DFT results

DFT-PBEsol gives Ni2VTaO6 (R3) a maximum site-projected spin moment of 1.372 μB. DFT-r2SCAN gives tetragonal Sc2O (I4_1/amd) a near-Fermi-level density of states (DOS, window half-width ≈ 0.2 eV) of 0.579 states/eV per atom. r2SCANh predicts that orthorhombic C3Si (Pmma) (+1.5% biaxial strain in the (001) plane) has a cell volume per atom of 8.2 Å³ per atom. DFT (LDA) predicts that monoclinic Cu2SiSeS2 (Cc) has a harmonic mean of the directional hole effective masses of 0.404 mₑ. SevenNet-0 (machine-learned potential) predicts that tetragonal RuAl2 (P4/mmm) has a cell volume per atom of 16.7 Å³ per atom. r2SCAN+rVV10 predicts that TlPtF3 (Pm-3m) has a formation enthalpy of -1.31 eV/atom. DFT-r2SCAN predicts that tetragonal Al3Co4Ge (P4/mmm) (at 10 GPa) has a near-Fermi-level density of states (DOS, window half-width ≈ 0.2 eV) of 0.310 states/eV per atom, a spin polarization near EF of 56.29 % and a maximum site-projected spin moment of 0.744 μB. DFT-r2SCAN predicts that triclinic Pt3Co3ReMn2V3 (P-1) (remark: doubtful) has a near-Fermi-level density of states (DOS, window half-width ≈ 0.4 eV) of 0.706 states/eV per atom, a spin polarization near EF of -37.99 % and a maximum site-projected spin moment of 3.557 μB. HISS gives cubic Pt7Co (Fm-3m) (remark: doubtful) a net magnetic moment μ of 0.67 μ_B/atom. DFT-PBEsol gives Ca2MgAg4Al3 (P-4m2) a near-Fermi-level density of states (DOS, window half-width ≈ 0.2 eV) of 0.468 states/eV per atom. HISS+SOC gives tetragonal SrSb4O6Br2 (I4/mmm) (-1.5% biaxial strain in the (001) plane) a calculated electronic band gap of 1.88 eV. DFT (LDA) gives cubic BiNa2Cs (Fm-3m) a bulk modulus B of 20 GPa. DFT-PBEsol predicts that tetragonal B7NAs6 (I-4m2) (on the lattice of B7NP6) has a calculated electronic band gap of 0.00 eV. DFT-HSE06 predicts that orthorhombic TlCs2Br3 (Immm) has a lattice parameter a of 5.035 Å, a b-axis lattice constant of 7.174 Å, a lattice constant c of 15.17 Å, a ρ_calc of 4.304 g/cm^3 and an average nearest-neighbour interatomic distance of 3.504 Å. DFT-r2SCAN gives orthorhombic Pb2GeO4 (Pnma) a cell volume per atom of 16.4 Å³ per atom. PBEsol+DMFT predicts that monoclinic Pd4FeMn3 (P2/m) has a maximum PM-phase persistent d-shell moment of 3.938 μB and a largest instantaneous d-shell magnetic moment of 4.028 μB. DFT-PBEsol predicts that monoclinic Ta2Ag2Se5S (Cm) (+2% uniaxial strain along [010]) has a near-Fermi-level density of states (DOS, window half-width ≈ 0.2 eV) of 0.059 states/eV per atom, a strain energy of 2.566 meV/atom and a longitudinal stress in uniaxial tension (+) or compression (−) of 2.292 GPa. vdW-DF2 predicts that tetragonal CdPdSr2 (P4/mmm) has a stiffness matrix element C33 of 44.16 GPa, a stiffness matrix element C44 of 13.30 GPa, a Poisson's ratio from the Hill-averaged bulk and shear moduli of 0.293, a speed of sound (longitudinal, polycrystalline) of 3.073 km s⁻¹, a polycrystalline transverse sound velocity of 1.663 km s⁻¹ and a Debye temperature from elastic constants of 175.2 K. HSE06+D3 gives SiF4 (I-43m) a ρ_calc of 2.166 g/cm^3 and an average nearest-neighbour interatomic distance of 1.564 Å. Experimentally, it has a density of 2.18 g/cm³. DFT-r2SCAN predicts that CuHg2GaSe4 (Cm) (on the lattice of CuHg2InSe4) has an average nearest-neighbour interatomic distance of 2.505 Å and a ⟨d⟩ from the Ga site to its 4 NNs of 2.525 Å. DFT-PBEsol predicts that trigonal CoZnKH6 (P312) (at 10 GPa) has a lattice parameter a of 4.282 Å, a lattice constant c of 4.897 Å, a ρ_calc of 3.619 g/cm^3, an average nearest-neighbour interatomic distance of 1.622 Å, a minimum first-shell distance around K of 2.241 Å and a longest K bond length in the first coordination shell of 2.241 Å. DFT-r2SCAN gives trigonal Cs6OTe2 (P-3m1) (at 0.5 GPa) an E_onset (α = 10 μm⁻¹) of 3.094 eV, a R(589 nm) of 15.78 %, a n at 589 nm of 2.318, an imaginary part of the refractive index at 589 nm of 0.001, a n at 193 nm of 1.396 and an imaginary part of the refractive index at 193 nm of 0.924. DFT-HSE06 gives Rb2K2CdBi2 (R-3m) (+1% biaxial strain in the (10-10) plane) a calculated electronic band gap of 0.78 eV. rSCAN gives ZnSe (Fm-3m) (at 4 GPa) a cell volume per atom of 18.0 Å³ per atom. In experiments on ZnSe (F-43m) at ambient pressure, the volume is 22.76 Å³/atom (diffraction). SevenNet-0 (machine-learned potential) gives FeCo3Ni3 (R3m) a lowest optical phonon frequency at Γ (imaginary shown as negative) of 46.69 1/cm. DFT-r2SCAN predicts that tetragonal Ga6AuCa (P4/mmm) has a cell volume per atom of 19.5 Å³ per atom. DFT-r2SCAN gives monoclinic La2C2As4ClF (Pm) a cell volume per atom of 25.1 Å³ per atom. DFT (LDA) gives trigonal Y2CI2 (P-3m1) (remark: doubtful: it includes the strain energy of another functional's geometry) a formation enthalpy of -1.26 eV/atom. MACE-MPA-0 (machine-learned potential) gives cubic Al2CoRh (Fm-3m) a cell volume per atom of 12.7 Å³ per atom. r2SCAN+D3(BJ) predicts that delta-GaSe (P63mc) (+1.2% uniaxial strain along [1-100]) has a strain energy of 0.963 meV/atom and a longitudinal stress in uniaxial tension (+) or compression (−) of 1.093 GPa. SOGGA gives monoclinic LiKRbAs (P2_1/m) an electron band mass of 0.14 mₑ. rev-vdW-DF2 gives hexagonal ReMoTe4 (P-6m2) a spin polarization near EF of 11.97 % and a maximum site-projected spin moment of 0.374 μB.